crystal; space group; system; experiment; method; remark; result
WNb4 intermetallic; C2/m, monoclinic; -; -; DFT-PBEsol; -; mean density of states in a window of roughly ±0.2 eV centred on EF 1.172 states/eV per atom
Au2ZnGeS4; I-42m, tetragonal; in the unit cell of Ag2ZnGeS4; -; DFT (r2SCAN); -; "nearest-neighbor distance averaged over all atoms 2.342 Å; ⟨d⟩ from the Au site to its 4 NNs 2.523 Å"
SrRuGa3 intermetallic; I4mm, tetragonal; -; -; DFT-PBEsol; -; bulk modulus B 69 GPa
CdZn2Se3 (cadmium zinc selenide); Imm2, orthorhombic; under 4 GPa; -; DFT (r2SCAN); -; cell volume per atom 23 Å3/atom
NaYSeTe; I212121; -0.8% biaxial strain in the (001) plane; -; DFT-PBEsol; doubtful: it relaxed to a cell whose proportions differ from the given one's by over 8%; calculated direct gap Eg,dir 2.077 eV
KNa2LaI6 (potassium sodium lanthanum iodide); R3, rhombohedral; -; -; PET-MAD-S 1.6 (machine-learned potential); -; "GH 4.76 GPa; Young's modulus (Voigt–Reuss–Hill average) 12.71 GPa; elastic modulus C11 18.20 GPa; elastic modulus C12 10.96 GPa; elastic modulus C13 9.45 GPa; elastic modulus C33 19.27 GPa"
copper indium telluride; R3m, rhombohedral; -; -; DFT (LDA); -; mean density of states in a window of roughly ±0.2 eV centred on EF 0.149 states/eV per atom
barium titanate; Amm2, orthorhombic; -; volume 12.87 Å³/atom (diffraction); rigid-ion Morse (force field); doubtful; cell volume per atom 13 Å3/atom